Within r2SCAN+rVV10, BaBeI4 (Pnma) is found to have a volume of 40.4 Å³/atom. Within r2SCAN+rVV10, B1 YBi is found to have a magnetization M of 0.00 μ_B/atom. Al2O3 (Pmc21) was studied in DFT (r2SCAN), where its magnetization M equals 0.00 μ_B/atom. Measurements on TiN (Fm-3m) find a density of 5.43 g/cm³ (theoretical (fully dense) value) and a cohesive energy of 6.7 eV per atom (rock-salt). TiN was studied in DFT (r2SCAN), where its calculated density equals 5.42 g/cm^3, its signed distance to the hull of all other phases (positive above) equals -67 meV per atom, its energy of cohesion equals 6.68 eV atom⁻¹ and its DOS at EF equals 0.41 per eV per atom. As measured, InP (F-43m) has a formation enthalpy of -75 kJ/mol (298 K, thermochemical tables). Within DFT (r2SCAN), B1 InP is found to have an enthalpy of formation of -0.10 eV atom⁻¹. Within DFT (r2SCAN), Li5CuBi2 (P-4m2) is found to have an enthalpy of formation of -0.47 eV atom⁻¹. Within r2SCAN+rVV10, the (201) facet of Ni4Bi3 (Cmcm) (no spin) is found to have a work function Φ of 4.17 eV. Within harmonic phonons in HSE06 (as a correction to r2SCAN's, with PBEsol's Born charges), Li11O6 (P63/mmc) (element: O) is found to have a lowest zone-center optical phonon frequency (HSE06, imaginary shown as negative) of 16 cm-1, an ω_max(Γ) (HSE06, no LO-TO splitting) of 727 cm-1, a lowest phonon frequency at cell-doubling wavevectors (HSE06, negative if imaginary) of 12 cm-1, a HSE06 imaginary soft-mode frequency (most negative value, 0 if none) of 0 cm-1, an upper limit of the phonon spectrum calculated with HSE06 of 740 cm-1 and a ⟨ωph⟩ (HSE06) of 426 cm-1.